Computed values

| compound | space group | system | method | remark | result | measured |
|---|---|---|---|---|---|---|
| rutile-type ZrO$_{2}$ | - | neutral O vacancy defect, 24-atom cell | HSE06@PBE | - | calculated widest band gap in the vicinity of the Fermi level 3.553 eV; calculated occupied-unoccupied gap 1.575 eV | ZrO2 (phase not stated): band gap = 5.8 eV (gate oxide) |
| (001)-oriented fcc Cu surface | - | 3.6 Å film | DFT (PBE) | doubtful: it includes the strain energy of another functional's geometry | specific surface energy 1.47 J/m2 | Cu (Fm-3m): mean surface energy = 1.65 J/m² (solid-vapour) |
| Si5C3Ge2 | C2 | (100) surface, 15.3 Å film | DFT-LDA | doubtful: the cells may differ in a second way, such as a distortion that only some of them made, so their differences needn't come from the stated change | ionisation energy 4.81 eV | - |
| Zn | Cmcm, orthorhombic | - | DFT (PBEsol) | - | cell volume per atom 14.3 A^3/atom | Zn (P63/mmc): volume = 15.21 Å³/atom (diffraction) |